Calculated properties

crystal	symmetry	case	theory	remark	result	expt.
Ag7P	Fm-3m	-	PET-MAD-S 1.6 (machine-learned potential)	-	min. optical phonon freq. at Γ (imag. as negative) 24.00 1/cm	-
trigonal Sn<sub>3</sub>GeS<sub>2</sub>Se<sub>6</sub>	P3m1, No. 156	-2.4% uniaxial deformation along [1-100]	r²SCAN+D3(BJ)	-	c lattice constant 24.70 Å; theoretical density 5.493 g/cc; average distance from each atom to its closest neighbor 2.597 Å; distance from tin to the closest atom in its first coordination shell 2.560 Å; longest Sn–X distance (X = first-shell neighbor) 2.686 Å; mean transverse normal strain 0.686 %	-
tetragonal SrPt<sub>2</sub>ZnCd	I-4m2, No. 119	-	optPBE-vdW	-	ΔE<sub>f</sub> -0.64 eV atom⁻¹	-
trigonal KAu<sub>3</sub>S<sub>2</sub>	P-3m1, No. 164	-	hybrid DFT (HSE06)	-	ΔE<sub>f</sub> -0.50 eV atom⁻¹	-
rhombohedral Cs<sub>3</sub>Na<sub>3</sub>As<sub>2</sub>	R-3m, No. 166	-	N12-SX	doubtful	reciprocal of the direction-averaged inverse hole effective mass 1.628 m_e	-
trigonal Ga<sub>4</sub>AsSb<sub>3</sub>	P3m1, No. 156	-	vdW-DF-cx	-	electronic density of states near the Fermi level (within about 0.2 eV) 0.037 states/eV per atom	-
cubic TiFe<sub>5</sub>	F-43m, No. 216	under 5 GPa	OFR2	-	electronic density of states near the Fermi level (within about 0.2 eV) 0.789 states/eV per atom; spin polarisation of the electronic states near the Fermi level -25.13 %; largest on-site spin moment 2.888 μ_B	-
Cs3Ta2NbO9	Cmmm	-	DFT (r2SCAN)	-	theoretical E<sub>gap</sub> 2.02 eV	-
orthorhombic SiSSe	Ima2, No. 46	-1% (010) biaxial strain	r²SCAN+D3(BJ)	-	V/N 26.2 A^3/atom	-
rhombohedral Te<sub>2</sub>Se	R3m, No. 160	-	PET-MAD-S 1.6+D3(BJ) (machine-learned potential)	-	min. optical phonon freq. at Γ (imag. as negative) 78.24 1/cm; average lattice thermal conductivity at 300 K 2.102 W/m·K; phonon thermal conductivity κ<sub>ph</sub> in the plane normal to c at 300 K 2.714 W/m·K; κ<sub>L</sub> along the c axis at 300 K 0.877 W/m·K; κ<sub>l</sub>,avg (300 K, no isotope scattering) 2.113 W/m·K	-
CaO	-	under 12 GPa	DFT (r2SCAN)	without LO-TO splitting	highest-frequency Γ mode without LO–TO splitting 345 1/cm	CaO (Fm-3m) at ambient pressure: highest zone-centre phonon 311 cm⁻¹
trigonal ZrTaC<sub>2</sub>	P-3m1, No. 164	-	r²SCAN+rVV10	-	electronic density of states near the Fermi level (within about 0.4 eV) 0.237 states/eV per atom	-